First-principles data

barium cobalt manganese oxide (Ba$_{2}$CoMnO$_{6}$) (Cmc2$_{1}$) | r2SCAN+U | maximum on-site magnetic moment 2.57 μ_B | spontaneous magnetization 0.00 T | energy of the lowest non-ferromagnetic order relative to the ferromagnetic state -12 meV per magnetic atom
lithium manganese titanium oxide (Li$_{2}$MnTiO$_{4}$) (C2) | r2SCAN+U | maximum on-site magnetic moment 4.06 μ_B | spontaneous magnetization 0.00 T | energy of the lowest non-ferromagnetic order relative to the ferromagnetic state -48 meV per magnetic atom
lithium manganese bromide (Li$_{2}$MnBr$_{4}$) (Cmmm) | r2SCAN+U | maximum on-site magnetic moment 4.57 μ_B | spontaneous magnetization 0.00 T | energy of the lowest non-ferromagnetic order relative to the ferromagnetic state -1 meV per magnetic atom
silver ruthenium fluoride (AgRuF$_{7}$) (Imma) | r2SCAN+rVV10 | maximum on-site magnetic moment 1.55 μ_B | spontaneous magnetization 0.00 T
uranium niobium antimonide (U$_{3}$NbSb$_{5}$) (P6$_{3}$/mcm) | PBEsol | maximum on-site magnetic moment 2.01 μ_B | spontaneous magnetization 0.37 T | magnitude of the spin polarisation of the Fermi-level density of states 69 % | energy of the lowest non-ferromagnetic order relative to the ferromagnetic state 13 meV per magnetic atom
W-Fe compound WFe$_{2}$ (P6$_{3}$/mmc) | r2SCAN | maximum on-site magnetic moment 2.66 μ_B | spontaneous magnetization 1.56 T | magnitude of the spin polarisation of the Fermi-level density of states 10 %
AgCrSe2 (R3m) | r2SCAN | maximum on-site magnetic moment 2.93 μ_B | spontaneous magnetization 0.00 T | energy of the lowest non-ferromagnetic order relative to the ferromagnetic state -2 meV per magnetic atom [experiment: ordered moment = 2.53 μB (for Cr, at 1.5 K, by neutron diffraction, on a powder), saturation moment per atom = 0.7 μB (hexagonal delafossite-type, polar R3m, single crystal, in a saturating field, pulsed-field magnetization)]
lithium manganese vanadium oxide (Li$_{2}$MnVO$_{4}$) (Imma) | r2SCAN+U | maximum on-site magnetic moment 4.03 μ_B | spontaneous magnetization 0.00 T | energy of the lowest non-ferromagnetic order relative to the ferromagnetic state -3 meV per magnetic atom
europium rhodium germanide (EuRh$_{2}$Ge$_{2}$) (I4/mmm) | r2SCAN | maximum on-site magnetic moment 6.77 μ_B | spontaneous magnetization 0.89 T | magnitude of the spin polarisation of the Fermi-level density of states 43 % | energy of the lowest non-ferromagnetic order relative to the ferromagnetic state 4 meV per magnetic atom
CsFePO$_{4}$ (Pnma) | r2SCAN+rVV10 | maximum on-site magnetic moment 3.23 μ_B | spontaneous magnetization 0.00 T | energy of the lowest non-ferromagnetic order relative to the ferromagnetic state -8 meV per magnetic atom
cesium molybdenum oxide (CsMo$_{3}$O$_{8}$) (P$\bar{3}$m1) | r2SCAN | maximum on-site magnetic moment 1.38 μ_B | spontaneous magnetization 0.00 T | energy of the lowest non-ferromagnetic order relative to the ferromagnetic state -62 meV per magnetic atom
copper cobalt fluoride (CuCoF$_{6}$) (C2/m) | r2SCAN+U | maximum on-site magnetic moment 3.08 μ_B | spontaneous magnetization 0.00 T | energy of the lowest non-ferromagnetic order relative to the ferromagnetic state -211 meV per magnetic atom